CoTaTe (P4/nmm)
functional: r2SCAN+rVV10
remark: the magnetic order is undecided
largest atomic moment: 0.95 μB
magnetisation: 0.09 T
size of the spin polarisation at Fermi level: 32 %
lead of parallel spins over the best other order: 2 meV per magnetic atom

InSb₂S₄Cl (C2/m)
functional: DFT (PBE)
calculated band gap: 1.56 eV
expt.: band gap = 1.8 eV (UV-vis diffuse reflectance)

LiNiAlGe (F4̄3m)
functional: r2SCAN meta-GGA
energy of formation: -0.32 eV per atom

KLiFe₂O₄ (P6̄2c)
functional: r2SCAN meta-GGA
calculated least direct gap: 2.81 eV